r²SCAN predicts that CaLaCdCu (F-43m, no. 216) (remark: without LO-TO splitting) has a maximum zone-center phonon frequency (no LO-TO splitting) of 168 cm⁻¹.

PET-MAD-S 1.6 (machine-learned potential) predicts that Cs2TiSe3 (Cmcm) (+2% biaxial strain in the (010) plane) (remark: without LO-TO splitting) has a maximum zone-center phonon frequency (no LO-TO splitting) of 351 cm⁻¹.

r²SCAN predicts that NiAl3 (nickel trialuminide) (C2/m, no. 12) (remark: without LO-TO splitting) has a maximum zone-center phonon frequency (no LO-TO splitting) of 410 cm⁻¹.

PBEsol gives Lu2Sn (P63/mmc, no. 194) (remark: without LO-TO splitting) a maximum zone-center phonon frequency (no LO-TO splitting) of 149 cm⁻¹.

PBEsol gives Sc2TiCu3 (Cmmm, no. 65) (remark: without LO-TO splitting) a maximum zone-center phonon frequency (no LO-TO splitting) of 239 cm⁻¹.

r²SCAN gives LiCN (lithium cyanide) (Pnma, no. 62) (remark: without LO-TO splitting) a maximum zone-center phonon frequency (no LO-TO splitting) of 2174 cm⁻¹.

PET-MAD-S 1.6 (machine-learned potential) predicts that Sr2Li2HfSe5 (C2/m, no. 12) (remark: without LO-TO splitting) has a maximum zone-center phonon frequency (no LO-TO splitting) of 409 cm⁻¹.

PBEsol gives MgSnO3 (magnesium metastannate) (R32, no. 155) (remark: without LO-TO splitting) a maximum zone-center phonon frequency (no LO-TO splitting) of 637 cm⁻¹.

PBEsol predicts that NbRh (P4/mmm, no. 123) (+0.8% biaxial strain parallel to (100)) (remark: without LO-TO splitting) has a maximum zone-center phonon frequency (no LO-TO splitting) of 215 cm⁻¹.

PBEsol gives B1 silver chloride (ε_[111] = +1.6%, uniaxial) (remark: without LO-TO splitting) a maximum zone-center phonon frequency (no LO-TO splitting) of 120 cm⁻¹. Measurements on unstrained AgCl (Fm-3m) find a highest zone-centre phonon of 119 cm⁻¹ (25 K, far-infrared reflection).

LDA gives HgZn4Se4Te (Imm2, no. 44) (remark: without LO-TO splitting) a maximum zone-center phonon frequency (no LO-TO splitting) of 231 cm⁻¹.

r2SCAN+rVV10 predicts that Hf3PtS3Se5 (P3m1, no. 156) (-2% biaxial strain parallel to (0001)) (remark: without LO-TO splitting) has a maximum zone-center phonon frequency (no LO-TO splitting) of 334 cm⁻¹.

r²SCAN gives cubic calcium fluoride (+2% strain along [110], no Poisson relaxation) (remark: without LO-TO splitting) a maximum zone-center phonon frequency (no LO-TO splitting) of 324 cm⁻¹. Experimentally, unstrained CaF2 (fluorite, Fm-3m) has a highest zone-centre phonon of 320 cm⁻¹ (Raman spectroscopy).

r²SCAN predicts that CaZrV2O8 (I-4m2, no. 119) (remark: without LO-TO splitting) has a maximum zone-center phonon frequency (no LO-TO splitting) of 921 cm⁻¹.

r2SCAN+rVV10 predicts that h-boron nitride (remark: without LO-TO splitting) has a maximum zone-center phonon frequency (no LO-TO splitting) of 1362 cm⁻¹. In experiments on BN (P63/mmc), the highest zone-centre phonon is 1367 cm⁻¹ (hexagonal, AA' stacking, infrared spectroscopy).

PBEsol predicts that IrCu8 (I4/mmm, no. 139) (ε_[110] = +1.5%, uniaxial) (remark: without LO-TO splitting) has a maximum zone-center phonon frequency (no LO-TO splitting) of 243 cm⁻¹.